Computed values

compound & space group & theory & result & experiment \\
\hline
Y$_3$Fe$_5$O$_{12}$ & Ia$\bar{3}$d, cubic & r²SCAN+U & spin magnetic moment of Fe 3.98 μ_B & ordered moment 3.75 μB (garnet, for Fe, octahedral (a) site, polarized neutron diffraction) \\
rock-salt UO & - & HSE06+D3 & spin magnetic moment of U 1.76 μ_B & - \\
BaFeF$_4$ & Cmc2$_1$, orthorhombic & B3LYP & spin magnetic moment of Fe 3.40 μ_B & ordered moment 4.1 μB (for Fe, 4.2 K) \\
W$_5$B$_{21}$ & P6$_3$/m, hexagonal & LAK & rigidity modulus μ of the isotropic aggregate 258 GPa; aggregate Young's modulus 596 GPa; isotropic Poisson's ratio 0.156 & - \\
dolerophanite (Cu$_2$O(SO$_4$)) & - & vdW-DF3-opt2 & mean atomic volume 12.0 Å³ per atom & volume 11.94 Å³/atom (diffraction) \\
LaB$_6$ & Pm$\bar{3}$m, cubic & vdW-DF2 & mean atomic volume 10.5 Å³ per atom & volume 10.26 Å³/atom (diffraction) \\
Rb2AgVS4 & Fddd & HSE06+D3 & a 5.753 Å; unit cell dimension b 13.042 Å; c 22.382 Å & a = 5.82, b = 13.359, c = 23.184 Å (diffraction, on the paper's own axes) \\
cubic BaZrO$_3$ & - & SCAN & mean atomic volume 14.8 Å³ per atom & volume 14.73 Å³/atom (diffraction) \\
Mn2Al3Si3O11(OH)3 & P21/m & r2SCAN meta-GGA & rigidity modulus μ of the isotropic aggregate 83.1 GPa; aggregate Young's modulus 209 GPa; isotropic Poisson's ratio 0.258; c$_{11}$ 230 GPa; c$_{12}$ 94.1 GPa; c$_{13}$ 86.2 GPa & - \\
Cs$_2$KMnF$_6$ & Fm$\bar{3}$m, cubic & r²SCAN+D3 & spin magnetic moment of Mn 3.26 μ_B & - \\
antifluorite Rb$_2$O & - & DFT (PBE) & mean atomic volume 27.0 Å³ per atom & volume 25.52 Å³/atom (diffraction) \\
pyrite-type OsS2 & Pa-3 & MACE-MPA-0 (a learned potential that was trained on PBE), at its own relaxed structure and not DFT's & E$_f$ -0.36 eV per atom & formation enthalpy -34.9 kcal/mol (298 K) \\